{"formula": "Hf2TiW3C2", "sg": "No. 156", "case": "+0.75% biaxial strain in the (0001) plane", "xc": "vdW-DF-cx", "near-Fermi-level density of states (DOS, window half-width ≈ 0.2 eV) [states/eV per atom]": 0.963}
{"formula": "Ni7Mg", "sg": "No. 225", "xc": "TM", "near-Fermi-level density of states (DOS, window half-width ≈ 0.2 eV) [states/eV per atom]": 1.104, "spin polarization P close to the Fermi level [%]": -64.35, "maximum local spin moment [Bohr magnetons]": 0.519}
{"formula": "Fe6GaIn", "sg": "P4/mmm", "xc": "BEEF-vdW", "near-Fermi-level density of states (DOS, window half-width ≈ 0.2 eV) [states/eV per atom]": 0.466, "spin polarization P close to the Fermi level [%]": -54.74, "maximum local spin moment [Bohr magnetons]": 2.457}
{"formula": "MnNiZn6", "sg": "No. 225", "xc": "WC", "remark": "not the ground state", "near-Fermi-level density of states (DOS, window half-width ≈ 0.2 eV) [states/eV per atom]": 0.495, "spin polarization P close to the Fermi level [%]": -14.36, "maximum local spin moment [Bohr magnetons]": 2.386}
{"formula": "SrAuP", "sg": "No. 119", "xc": "LDA", "near-Fermi-level density of states (DOS, window half-width ≈ 0.2 eV) [states/eV per atom]": 0.197}
{"formula": "Ni", "sg": "Fm-3m", "xc": "vdW-DF-cx", "near-Fermi-level density of states (DOS, window half-width ≈ 0.2 eV) [states/eV per atom]": 1.700, "average v_F [10⁵ m/s]": 2.815, "spin polarization P close to the Fermi level [%]": -80.02, "maximum local spin moment [Bohr magnetons]": 0.620, "experiment": "ordered moment = 0.6 μB (fcc, for Ni, 0 K, neutron diffraction)"}
{"formula": "Cs2KTiF6", "sg": "Fm-3m", "case": "-2.25% biaxial strain in the (111) plane", "xc": "PBEsol", "remark": "doubtful: the cells may be in different spin or electronic states, so their differences needn't come from the stated change", "near-Fermi-level density of states (DOS, window half-width ≈ 0.2 eV) [states/eV per atom]": 0.702, "energy relative to the unstrained structure [meV per atom]": 2.448}
{"formula": "Ti4RuPt", "sg": "P4/mmm", "xc": "optPBE-vdW", "near-Fermi-level density of states (DOS, window half-width ≈ 0.2 eV) [states/eV per atom]": 0.666}
{"formula": "Ca2Pt2Al", "sg": "No. 71", "case": "+0.75% uniaxial strain along [001]", "xc": "LDA", "near-Fermi-level density of states (DOS, window half-width ≈ 0.2 eV) [states/eV per atom]": 0.420}
{"formula": "TbPdC2", "sg": "No. 38", "xc": "PBEsol", "remark": "doubtful", "near-Fermi-level density of states (DOS, window half-width ≈ 0.2 eV) [states/eV per atom]": 1.968}
{"formula": "FeCo2Si", "sg": "P4/mmm", "xc": "PBEsol+SOC", "near-Fermi-level density of states (DOS, window half-width ≈ 0.2 eV) [states/eV per atom]": 0.796, "maximum local spin moment [Bohr magnetons]": 2.645, "maximum absolute site-resolved orbital moment m_orb [Bohr magnetons]": 0.064, "experiment": "FeCo2Si (L2_1 full Heusler, Fm-3m): ordered moment = 2.6 μB (for Fe, 300 K, XMCD at L2)"}
{"formula": "NiIn4Ag", "sg": "No. 123", "case": "+1.5% biaxial strain in the (001) plane, other dimensions held", "xc": "r2SCAN", "near-Fermi-level density of states (DOS, window half-width ≈ 0.2 eV) [states/eV per atom]": 0.403}
{"formula": "In2Ga2AsSb3", "sg": "R-3m", "xc": "optPBE-vdW", "remark": "doubtful", "near-Fermi-level density of states (DOS, window half-width ≈ 0.2 eV) [states/eV per atom]": 0.634}
{"formula": "Nb6FeBi2", "sg": "P-62m", "case": "-4.5% biaxial strain in the (11-20) plane, other dimensions held", "xc": "LDA", "near-Fermi-level density of states (DOS, window half-width ≈ 0.2 eV) [states/eV per atom]": 0.702}
{"formula": "Cu3CS4", "sg": "No. 121", "case": "+1% uniaxial strain along [001], other dimensions held", "xc": "LDA", "remark": "doubtful: the average over energy may be far from the value at the Fermi level itself, and can even change the other way", "near-Fermi-level density of states (DOS, window half-width ≈ 0.2 eV) [states/eV per atom]": 0.636}
{"formula": "VRh8", "sg": "No. 139", "xc": "HSE06", "remark": "doubtful: the average over energy may be far from the value at the Fermi level itself, and can even change the other way", "near-Fermi-level density of states (DOS, window half-width ≈ 0.2 eV) [states/eV per atom]": 0.679}
{"formula": "PtAu2AgIn2", "sg": "R3m", "xc": "HSE06", "near-Fermi-level density of states (DOS, window half-width ≈ 0.2 eV) [states/eV per atom]": 0.333}
{"formula": "LaFeO3", "sg": "No. 127", "xc": "PBEsol", "near-Fermi-level density of states (DOS, window half-width ≈ 0.2 eV) [states/eV per atom]": 0.517, "spin polarization P close to the Fermi level [%]": -59.51, "maximum local spin moment [Bohr magnetons]": 2.409, "experiment": "LaFeO3 (Pnma): ordered moment = 4.6 μB (for Fe)"}
{"formula": "La3RuSn", "sg": "No. 221", "xc": "vdW-DF-cx", "near-Fermi-level density of states (DOS, window half-width ≈ 0.2 eV) [states/eV per atom]": 0.582}
{"formula": "In3GaAs3P", "sg": "No. 123", "case": "+2.4% biaxial strain in the (001) plane", "xc": "r2SCAN", "near-Fermi-level density of states (DOS, window half-width ≈ 0.2 eV) [states/eV per atom]": 0.555, "energy relative to the unstrained structure [meV per atom]": 12.18, "average in-plane stress (tensile positive) [GPa]": 3.605}
{"formula": "Zr3S3Se2Te", "sg": "No. 8", "case": "-3% biaxial strain in the (001) plane", "xc": "r2SCAN+D3(BJ)", "near-Fermi-level density of states (DOS, window half-width ≈ 0.2 eV) [states/eV per atom]": 0.143, "energy relative to the unstrained structure [meV per atom]": 20.43, "average in-plane stress (tensile positive) [GPa]": -4.161}
{"formula": "Rh5Fe", "sg": "P4/mmm", "case": "at 10 GPa", "xc": "r2SCAN", "remark": "not the ground state", "near-Fermi-level density of states (DOS, window half-width ≈ 0.2 eV) [states/eV per atom]": 1.145, "spin polarization P close to the Fermi level [%]": -0.17, "maximum local spin moment [Bohr magnetons]": 2.939}
{"formula": "TiNb4C4", "sg": "No. 87", "xc": "r2SCAN", "near-Fermi-level density of states (DOS, window half-width ≈ 0.2 eV) [states/eV per atom]": 0.449}
{"formula": "Ru3PtAl4", "sg": "R-3m", "case": "+1.5% biaxial strain in the (0001) plane, other dimensions held", "xc": "r2SCAN", "remark": "doubtful: the average over energy may be far from the value at the Fermi level itself, and can even change the other way", "near-Fermi-level density of states (DOS, window half-width ≈ 0.2 eV) [states/eV per atom]": 0.314}
{"formula": "Ge5Si4C", "sg": "No. 44", "case": "-0.5% biaxial strain in the (001) plane", "xc": "PBEsol", "near-Fermi-level density of states (DOS, window half-width ≈ 0.2 eV) [states/eV per atom]": 0.126, "energy relative to the unstrained structure [meV per atom]": 0.479, "average in-plane stress (tensile positive) [GPa]": -0.810}
{"formula": "A15 V3Pt", "sg": "No. 223", "xc": "r2SCAN", "near-Fermi-level density of states (DOS, window half-width ≈ 0.2 eV) [states/eV per atom]": 1.373}
{"formula": "V6SnGe", "sg": "No. 200", "xc": "r2SCAN", "remark": "doubtful: the cells may be in different spin or electronic states, so their differences needn't come from the stated change", "near-Fermi-level density of states (DOS, window half-width ≈ 0.2 eV) [states/eV per atom]": 1.468, "polycrystalline shear modulus in the Voigt-Reuss-Hill approximation [GPa]": 11.55, "Hill-averaged Young's modulus [GPa]": 33.93, "elastic constant C11 [GPa]": 198.2, "elastic constant C12 [GPa]": 176.2, "elastic constant C44 [GPa]": 11.92}
{"formula": "ZrVCu2Ga4", "sg": "No. 99", "xc": "LDA", "near-Fermi-level density of states (DOS, window half-width ≈ 0.2 eV) [states/eV per atom]": 0.557}
{"formula": "BaSr2Ca3", "sg": "No. 123", "case": "+2% biaxial strain in the (100) plane, other dimensions held", "xc": "PBEsol", "near-Fermi-level density of states (DOS, window half-width ≈ 0.2 eV) [states/eV per atom]": 1.501, "energy relative to the unstrained structure [meV per atom]": 3.323, "average in-plane stress (tensile positive) [GPa]": 0.524}
{"formula": "Ru2CoSi", "sg": "No. 216", "case": "on the lattice of Fe2CoSi", "xc": "optB88-vdW", "near-Fermi-level density of states (DOS, window half-width ≈ 0.2 eV) [states/eV per atom]": 1.215, "average v_F [10⁵ m/s]": 2.101, "spin polarization P close to the Fermi level [%]": -38.75, "maximum local spin moment [Bohr magnetons]": 0.982}
{"formula": "CrCo2Ge", "sg": "No. 225", "case": "-4.5% biaxial strain in the (110) plane", "xc": "MS2", "near-Fermi-level density of states (DOS, window half-width ≈ 0.2 eV) [states/eV per atom]": 0.359, "average v_F [10⁵ m/s]": 3.489, "spin polarization P close to the Fermi level [%]": 99.85, "maximum local spin moment [Bohr magnetons]": 1.976, "energy relative to the unstrained structure [meV per atom]": 79.03, "average in-plane stress (tensile positive) [GPa]": -26.75}
{"formula": "ZrAu2Al", "sg": "No. 194", "case": "-2.4% biaxial strain in the (0001) plane, other dimensions held", "xc": "r2SCAN", "near-Fermi-level density of states (DOS, window half-width ≈ 0.2 eV) [states/eV per atom]": 0.518, "energy relative to the unstrained structure [meV per atom]": 24.71, "average in-plane stress (tensile positive) [GPa]": -9.420}